First-principles data

crystal  space group  system  functional  remark  result  observed
monoclinic Al6As6GaN  No. 8  -  GFN1-xTB (tight binding)  -  bulk modulus 66 GPa  -
tetragonal C14GeSn  No. 115  -  PET-OMAD-S (machine-learned potential)  -  volume 8 Å³/atom  -
AlB3N4  P-6m2  at 4 GPa  LDA  -  volume 9 Å³/atom  -
orthorhombic CuLiO4  No. 38  -  PBE  -  formation energy -0.2 eV/atom  -
trigonal HfS4Sn  No. 164  fixed SnPtS4 cell  AM05  doubtful: the gap is so narrow that the bands may be inverted  hole mass (harmonic mean over directions) 0.472 m_e  -
tetragonal BST50  No. 123  -  LDA  -  mean electron effective mass 0.53 m_e  -
4H-germanium  -  +3% isotropic strain within the (10-10) plane  GFN1-xTB (tight binding)  -  volume 25 Å³/atom  unstrained Ge (Fd-3m): volume = 22.63 Å³/atom (298 K, diffraction)
orthorhombic Al3Cu2Ni  No. 42  -  PBEsol  -  density 5.256 g/cm³; mean distance to the nearest neighbour 2.422 Å; lattice constant a 4.798 Å; lattice constant b 8.743 Å; lattice constant c 8.036 Å; mean distance from the Ni site to its 13 nearest neighbours 2.836 Å  -
triclinic H4Na2NiO10Se2  No. 2  +2% (100) biaxial strain, out-of-plane dimension fixed  mBJ  -  net magnetic moment 0.1 μB/atom  -
tetragonal CaGe2Pd2  No. 139  -  revPBE  -  density of states within about 0.2 eV of the Fermi level 0.511 states/eV per atom  -
manganese aluminum boride MAB phase  No. 65  uniaxial [100] strain of +0.5%  PBE  -  volume 9 Å³/atom  unstrained Mn2AlB2 (Cmmm): volume = 9.35 Å³/atom (diffraction)
PdNi  P-6m2  spins alternating (10-11) planes  PBE  -  density 10.23 g/cm³; mean distance to the nearest neighbour 2.601 Å  -
MgCd3Zn2Te6  P3m1  +1% biaxial strain in the (0001) plane  PBEsol  -  volume 32 Å³/atom  -
rhombohedral Pb5STe4  No. 160  -  PBEsol  -  hole mass (harmonic mean over directions) 0.654 m_e  -
ZB indium phosphide  -  uniaxial [001] strain of +1.6%  PBEsol  -  lowest optical phonon at the zone centre (negative if imaginary) 293.4 cm⁻¹  -
In4BP4As  Imm2  -  PBEsol  doubtful: it includes the strain energy of another functional's geometry  formation energy 0.0 eV/atom  -